Simulation summary

Within HSE, the iron aluminum oxide FeAlO4 (P2_1/c) (remark: not the ground state) is found to have a magnetization M of 0.50 μB per atom. γ′-AlNi3 (+1.6% biaxial strain in (001), no Poisson relaxation) was studied in WC, where its density of states N(E) averaged over approximately EF ± 0.2 eV equals 1.073 states/eV per atom, its mean Fermi speed equals 2.159 10⁵ m/s, its spin polarisation of the electronic states near the Fermi level equals -22.69 % and its maximum spin magnetic moment on a single atom equals 0.174 Bohr magnetons. In the lab, unstrained AlNi3 (cubic Cu3Au type (L1_2), Pm-3m) shows an ordered moment of 0.075 μB (for Ni, magnetisation). intermetallic Ti2Mo (P4/mmm) was studied in SCAN, where its atomic volume equals 16.2 Å3/atom. the scandium aluminum nitride ScAlN2 (R3m) was studied in GGA-PBEsol, where its electron effective mass m* equals 1.28 m0. intermetallic RhSn2 (Fm-3m) was studied in r²SCAN, where its density of states N(E) averaged over approximately EF ± 0.2 eV equals 0.365 states/eV per atom, its mean Fermi speed equals 8.880 10⁵ m/s, its Hill shear modulus equals 34.08 GPa, its E_Hill equals 92.96 GPa, its elastic constant C11 equals 163.1 GPa and its elastic constant C12 equals 89.15 GPa. intermetallic YCu2Al3 (P6/mmm) was studied in HSEsol, where its computed band-gap energy equals 0.00 eV. Within PBEsol+D3, AlTe (R-3m) (+1.5% biaxial strain in the (0001) plane) is found to have an E(ε) − E(0) of 3.071 meV atom⁻¹ and a mean in-plane normal stress in the tension-positive convention of 1.165 GPa. the iridium silicide IrSi2 (Cmce) was studied in PET-OMat-S (machine-learned potential), where its Hill shear modulus equals 53.52 GPa, its E_Hill equals 146.1 GPa, its polycrystalline Poisson's ratio ν (Hill average) equals 0.365, its longitudinal sound speed in the polycrystalline material equals 5.247 km s⁻¹, its aggregate shear-wave velocity VS equals 2.420 km s⁻¹ and its Debye temperature from elastic constants equals 328.8 K. the strontium silver platinum silicide SrAgPtSi2 (I-4m2) was studied in HSE, where its E_form equals -0.56 eV/atom. AgCuMn2O4 (P-6m2) was studied in r²SCAN (remark: not the ground state), where its E_form equals -1.43 eV/atom. CaMgPH (R-3m) was studied in HSE (remark: without LO-TO splitting), where its highest-frequency Γ mode without LO–TO splitting equals 1169 1/cm. Within r2SCAN+D3(BJ), 3R-NbSe2 (R3m) (biaxially strained by -0.5% in the (0001) plane) is found to have a strain component in the direction normal to (0001) of 0.195 %. the lithium scandium nickel silicide LiScNiSi (F-43m) was studied in GGA-PBEsol, where its E_form equals -0.69 eV/atom. intermetallic Ti2Co (I4/mmm) was studied in N12, where its atomic volume equals 13.8 Å3/atom. Experimentally, Ti2Co (Fd-3m) has a volume of 12.70 Å³/atom (diffraction). LaPtTe (P-6m2) was studied in rev-vdW-DF2, where its lowest zone-center optical phonon frequency (negative if imaginary) equals -44.85 1/cm. Within r²SCAN, MgSnF6 (Fm-3m) is found to have a cell parameter a of 7.878 Å, a calculated density of 3.492 g cm⁻³, a ⟨dNN⟩ of 1.965 Å, a distance from magnesium to the closest atom in its first coordination shell of 1.975 Å and a first-shell Mg bond distance (max.) of 1.975 Å. Ag2InAlS2Se2 (C2) was studied in MVS, where its electron effective mass m* equals 0.22 m0. Within GGA-PBEsol, Pb8SSe6Te (Cmmm) (remark: without LO-TO splitting) is found to have a highest-frequency Γ mode without LO–TO splitting of 173 1/cm. Within r²SCAN, GeN2Na2 (I4/mmm) (biaxially strained by -0.75% in the (100) plane) is found to have an E(ε) − E(0) of 0.739 meV atom⁻¹ and a mean in-plane normal stress in the tension-positive convention of -0.984 GPa. Within LC-ωPBE, the barium lanthanum niobium oxide Ba2LaNbO6 (C2/m) (remark: without LO-TO splitting) is found to have a highest-frequency Γ mode without LO–TO splitting of 806 1/cm. Within r²SCAN, intermetallic SrLaGa4 (I-4m2) is found to have a calculated density of 5.734 g cm⁻³, a ⟨dNN⟩ of 2.793 Å, a cell parameter a of 4.392 Å, a lattice parameter c of 15.17 Å and an average distance from the Ga site to its 3 nearest neighbors of 2.532 Å. Within GGA-PBEsol, RbKPtF6 (P312) is found to have a lowest zone-center optical phonon frequency (negative if imaginary) of -27.81 1/cm, an average high-frequency dielectric constant of 2.055, a direction-averaged n(0) of 1.434 and a linear birefringence (e-ray index minus o-ray index) of -0.030. Within BEEF-vdW, the nickel silicide Ni2Si (P-62m) is found to have a density of states N(E) averaged over approximately EF ± 0.2 eV of 0.393 states/eV per atom. CPbSiSn (P3m1) was studied in SCAN+rVV10, where its E_form equals 0.69 eV/atom.